Simulation summary

With phonons alone in PBEsol, at 300 K, with spin-orbit coupling, we obtain for SrAu2Sb2 [P21/m] a resistivity due to phonon scattering at room temperature, calculated with spin-orbit interaction of 50.70 μΩ·cm and an electronic mean free path ℓ at room temperature with spin–orbit interaction of 5.8 nm.
Calculations on Ca3Nb6O11 [#164] with r2SCAN+rVV10 yield a modulus of elasticity in shear of 63 GPa and a Young's modulus of 168 GPa.
Calculations on double perovskite Ba2NiMoO6 with Boltzmann equation in the hybrid HSE06 (remark: without scattering by spins) yield a κ_L anisotropy (max/min) at room temperature from the HSE06 phonon BTE of 1.00, a lattice thermal conductivity along the least conductive direction at room temperature (BTE, HSE06) of 5.81 W/m-K and a directionally averaged HSE06 κ_L at room temperature of 5.81 W/m-K.
Calculations on AgScO2 [P63/mmc] (temperature: 300, bands: hse06, carriers: holes, doping: 19) with strained cells' stresses (r2SCAN) yield a P-wave modulus M as provided to AMSET of 189 GPa.
With r2SCAN+rVV10, we obtain for Tl4SiS4 (010) [#9] a surface energy γ of 0.28 J m⁻².
With r2SCAN meta-GGA, we obtain for Y3SnSe2 [C2/c] (element: Sn) a ¹¹⁹Sn IS range over all sites of 0.00 mm/s and a ¹¹⁹Sn QS of 0.10 mm/s.
Calculations on PtSi3P2 [P1] with r2SCAN meta-GGA yield a cell volume per atom of 17.1 Å^3/atom.
With the Hubbard-I limit (on PBEsol, with multiplets scaled to measurement), we obtain for PrMgGa3 [Cmcm] a f-ion valence in the Hubbard-I approximation of 3 and an energy cost of promoting an electron from the occupied bands into the f states within Hubbard-I of 2.6 eV.
With r2SCAN meta-GGA, we obtain for YNi3Si2 (11-3) [#12] a surface energy γ of 1.72 J m⁻².
Calculations on Na2PdP [#63] with GGA-PBEsol yield a calculated density of 3.81 g/cm^3, an energy above the lowest-energy combination of other phases of 41 meV per atom and an electronic DOS g(E_F) of 0.65 per eV per atom.
With r2SCAN+rVV10, we obtain for SnGeS4 [#10] a BTE-calculated LTC along the a axis at room temperature using r2SCAN of 9.53 W/m-K, a phonon thermal conductivity along b at room temperature from r²SCAN Boltzmann transport calculations of 8.93 W/m-K, a r2SCAN BTE lattice thermal conductivity along c at room temperature of 1.89 W/m-K, a thermal-conductivity-weighted median phonon mean free path at room temperature from r2SCAN BTE calculations of 46.8 nm, an average lattice thermal conductivity κ_L at room temperature without isotope scattering (Boltzmann transport equation, r2SCAN) of 6.87 W/m-K and a 4-phonon to total scattering rate ratio for heat-carrying modes (phonon BTE, r2SCAN, 300 K) of 3.8 %.
With DD-r2SCANH with spin-orbit coupling, we obtain for Cu2In2SiS6 [Cc] a calculated VBM–CBM gap of 1.72 eV.
Calculations on Co2SbTe2 [#194] with r2SCAN+rVV10, from the Fermi surface yield a directionally averaged Drude plasma energy of 3.95 eV.
Calculations on Cu2MgSnTe4 [I-42m] with Boltzmann equation in r2SCAN+rVV10 yield a κ_ph anisotropy ratio (max/min, 300 K, r2SCAN-BTE) of 1.27, a 300 K lattice thermal conductivity (LTC) in the lowest-κ direction from r2SCAN Boltzmann transport calculations of 5.08 W/m-K, a mode-averaged phonon linewidth normalized by frequency at room temperature in r2SCAN with van der Waals corrections of 1.5 % and an orientation-averaged phonon thermal conductivity at room temperature from r²SCAN Boltzmann transport calculations of 6.00 W/m-K.
With r2SCAN meta-GGA, we obtain for Hg4In5Te [#12] a modulus of elasticity in shear of 8 GPa and a Young's modulus of 23 GPa.
With HSE06 hybrid DFT, we obtain for LaInO [#129] a cell volume per atom of 24.8 Å^3/atom.
With r2SCAN+D4, we obtain for As3Se2 [#166] a total magnetic moment per atom of 0.00 μ_B/atom.
Calculations on P4O3 [#62] with HSE06+D3 yield a cell volume per atom of 17.4 Å^3/atom.
With Boltzmann equation in r2SCAN, we obtain for CuCd2GaTe4 [#121] a Wigner coherence term as a fraction of the total lattice thermal conductivity at room temperature (r2SCAN, Boltzmann transport) of 2.24 %, a κ_ph anisotropy ratio (max/min, 300 K, r2SCAN-BTE) of 1.10, a 300 K lattice thermal conductivity (LTC) in the lowest-κ direction from r2SCAN Boltzmann transport calculations of 4.11 W/m-K, a mean ratio of phonon line width to phonon frequency at room temperature (DFT-BTE, r2SCAN) of 1.74 % and a Tr(κ_L)/3 (r2SCAN, T = 300 K) of 4.38 W/m-K.
With r2SCAN meta-GGA, we obtain for Y6Ag2In [#71] a coherence length ξ of the defect-free superconductor of 214 nm, a r2SCAN London penetration depth λ_L in the clean limit of 160 nm, a r2SCAN product λ⟨ω²⟩ of EPC constant and mean square phonon frequency of 63 meV² and a r2SCAN logarithmically averaged phonon energy ħω_log of 8.9 meV.
With r2SCAN meta-GGA, we obtain for ZrZnGa2 [#123] a calculated density of 7.44 g/cm^3, an energy above the lowest-energy combination of other phases of -12 meV per atom, a cohesive energy per atom of 3.74 eV atom⁻¹ and an electronic DOS g(E_F) of 0.22 per eV per atom.
Calculations on Zr4GaGe7 [#119] with r2SCAN meta-GGA yield a modulus of elasticity in shear of 82 GPa and a Young's modulus of 201 GPa.
With r2SCAN meta-GGA, we obtain for VO(AsO4) [Cc] a modulus of elasticity in shear of 37 GPa and a Young's modulus of 90 GPa.
Calculations on MnFe4Si3 [#229] (double counting: fixed, bands: r2scan, kelvin: 600, wavelength: 5000) with r2SCAN+DMFT at 600 K with a fixed double counting yield a band gap in the paramagnetic state (DMFT optics) of 0.0 eV, a DMFT-calculated reflectivity R at λ = 5000 nm of 72 %, a DMFT absorption coefficient at 5000 nm of 15.1 per μm, a ∫σ_DMFT(ω)dω/∫σ_band(ω)dω for ħω below 0.5 eV of 43 %, a DMFT solar absorptance of a flat surface of 45.7 % and a daylight transmittance of a 10 nm film of the metal from dynamical mean-field theory of 19 %.